{"compound": "rhombohedral BiFeS3", "space_group": "No. 160", "system": "at 4 GPa", "method": "SevenNet-0 (machine-learned potential)", "remark": "doubtful: it relaxed to a cell whose proportions differ from the given one's by over 8%", "volume [Å³/atom]": 18.2}
{"compound": "W3MoSe4Te4", "space_group": "Pm", "method": "HSE06@PBE", "computed band gap Eg [eV]": 1.30}
{"compound": "tetragonal W2CrO9", "space_group": "No. 123", "method": "MS2", "density of states within about 0.4 eV of the Fermi energy [states/eV per atom]": 0.410, "maximum local spin moment [μ_B]": 1.437}
{"compound": "hexagonal TaNbN2", "space_group": "No. 174", "method": "LAK", "remark": "doubtful: it includes the strain energy of another functional's geometry", "E_f [eV per atom]": -1.27}
{"compound": "monoclinic Ga3Al4P2As5", "space_group": "No. 8", "system": "-3% biaxial strain in the (010) plane, other dimensions held", "method": "DFT-PBEsol", "direction-averaged hole mass mh (harmonic mean) [m_0]": 0.246, "strain energy [meV/atom]": 24.53, "average in-plane stress (σxx + σyy)/2 (tensile > 0) [GPa]": -6.197}
{"compound": "TaNiSi", "space_group": "F-43m", "method": "AM05", "elastic tensor component C44 [GPa]": 82.42, "Poisson's ratio from the Hill-averaged bulk and shear moduli": 0.326, "polycrystalline longitudinal elastic wave velocity vl [km/s]": 5.594, "transverse elastic wave velocity in the polycrystal [km/s]": 2.843, "Debye temperature ΘD from the average sound velocity [K]": 387.5}
{"compound": "tetragonal SrHfSb2Te2", "space_group": "No. 99", "method": "DFT-PBEsol", "remark": "without LO-TO splitting", "highest Γ-point phonon frequency [1/cm]": 154}
{"compound": "gallium nitride", "system": "+3% biaxial strain in the (11-20) plane, other dimensions held", "method": "Tersoff (force field)", "remark": "without LO-TO splitting", "highest Γ-point phonon frequency [1/cm]": 726, "measured": "unstrained GaN (P63mc): highest zone-centre phonon = 692 cm⁻¹ (300 K, inelastic x-ray scattering)"}
{"compound": "trigonal HfCrTiN3", "space_group": "No. 156", "method": "DFT-PBEsol", "remark": "not the ground state", "volume [Å³/atom]": 9.7}
{"compound": "orthorhombic InGaAsP", "space_group": "No. 25", "method": "TPSS", "computed direct band gap [eV]": 0.284}
{"compound": "orthorhombic CdMg3S2Te2", "space_group": "No. 35", "method": "SevenNet-0 (machine-learned potential)", "volume [Å³/atom]": 28.8}
{"compound": "orthorhombic TaSiC2", "space_group": "No. 25", "method": "DFT-r2SCAN", "density of states within about 0.2 eV of the Fermi energy [states/eV per atom]": 0.311}